CsLiTl₂O₄ [R3m, rhombohedral] by r²SCAN => theoretical Eg 0.78 eV
Ag₉GaTeS₅ [P2₁3, cubic] by HSE06 => theoretical Eg 1.05 eV
Sr₂MnO₄ [I4/mmm, tetragonal] by r2SCAN+U => theoretical Eg 1.22 eV
WO2I2 [I4/mmm] by vdW-DF-cx => theoretical Eg 0.00 eV
KTaN2 [P4/nmm] by HSE06 => theoretical Eg 1.04 eV; vs lab value: KTaN2 (Pbca): band gap = 2.5 eV (powder, diffuse reflectance)
scandium oxide hydroxide [Pmn2₁, orthorhombic] by DD-r2SCANH => theoretical Eg 7.57 eV
niobium dioxychloride [P2₁/m, monoclinic] by HSE06 => theoretical Eg 3.95 eV
Ti₄Nb₂Ga₂C₅ [P-3m1, trigonal] by r²SCAN => theoretical Eg 0.00 eV
BiSb₃Se₆ [Pmn2₁, orthorhombic] by HSE06 => theoretical Eg 1.32 eV
ThZnPN [P4/nmm, tetragonal] by HSE06 => theoretical Eg 1.03 eV
PrPd₂Ga [Pnma, orthorhombic] by r²SCAN (remark: 4f levels left out) => theoretical Eg 0.00 eV
NiPdF4 [Cmmm] by r²SCAN => theoretical Eg 1.35 eV